{"compound": "tetragonal Pt3Hf5", "space_group": "P-4m2", "method": "optPBE-vdW", "density of states within about 0.2 eV of the Fermi energy [states/eV per atom]": 0.744}
{"compound": "NbCoRuSi2", "space_group": "I-4m2", "method": "HSE12", "remark": "doubtful: the cells may be in different spin or electronic states, so their differences needn't come from the stated change", "density of states within about 0.2 eV of the Fermi energy [states/eV per atom]": 0.348}
{"compound": "monoclinic TiHfSe2Te2", "space_group": "Pm", "system": "using the HfZrSe2Te2 cell parameters", "method": "r2SCAN meta-GGA", "density of states within about 0.2 eV of the Fermi energy [states/eV per atom]": 0.254}
{"compound": "orthorhombic Bi3AlGa3N", "space_group": "Pmm2", "method": "DFT-LDA", "density of states within about 0.2 eV of the Fermi energy [states/eV per atom]": 0.336}
{"compound": "orthorhombic AlGaZn2La", "space_group": "Imm2", "method": "AM05", "density of states within about 0.2 eV of the Fermi energy [states/eV per atom]": 0.287}
{"compound": "orthorhombic TaHfNbC3", "space_group": "Imm2", "system": "using the VHfTaC3 cell parameters", "method": "MS-B86bl", "density of states within about 0.2 eV of the Fermi energy [states/eV per atom]": 0.268}
{"compound": "hexagonal NiLaAs", "space_group": "P63/mmc", "method": "PBEsol+SOC", "density of states within about 0.2 eV of the Fermi energy [states/eV per atom]": 0.439}
{"compound": "ScCu2In", "space_group": "Fm-3m", "system": "on the lattice of GdCu2In", "method": "r2SCAN meta-GGA", "density of states within about 0.2 eV of the Fermi energy [states/eV per atom]": 0.394, "mean Fermi velocity ⟨vF⟩ [10⁵ m/s]": 6.098}
{"compound": "hexagonal platinum", "space_group": "P63/mmc", "method": "optB88-vdW", "density of states within about 0.2 eV of the Fermi energy [states/eV per atom]": 1.893, "mean Fermi velocity ⟨vF⟩ [10⁵ m/s]": 3.155, "E − E_fcc [meV atom⁻¹]": 25.40}
{"compound": "tetragonal Mo5Ta2", "space_group": "I4/mmm", "method": "r2SCAN-L", "density of states within about 0.2 eV of the Fermi energy [states/eV per atom]": 0.554}
{"compound": "ZrTiPd", "space_group": "I4mm", "method": "r2SCAN meta-GGA", "density of states within about 0.2 eV of the Fermi energy [states/eV per atom]": 0.824, "mean Fermi velocity ⟨vF⟩ [10⁵ m/s]": 3.190, "orientationally averaged unscreened plasma frequency [eV]": 4.040, "ab-plane unscreened plasma frequency [eV]": 4.199, "c-axis unscreened plasma energy [eV]": 3.704, "orientationally averaged ρλ figure of merit [10⁻¹⁶ Ω m²]": 12.63}
{"compound": "face-centered cubic aluminum", "method": "OFR2", "density of states within about 0.2 eV of the Fermi energy [states/eV per atom]": 0.374, "mean Fermi velocity ⟨vF⟩ [10⁵ m/s]": 14.67, "orientationally averaged unscreened plasma frequency [eV]": 12.22, "orientationally averaged ρλ figure of merit [10⁻¹⁶ Ω m²]": 5.151, "lab value": "plasma energy = 14.98 eV, product of resistivity and mean free path = 7.6 10⁻¹⁶ Ω m² (single crystal, by Fuchs' model, residual resistivity against thickness)"}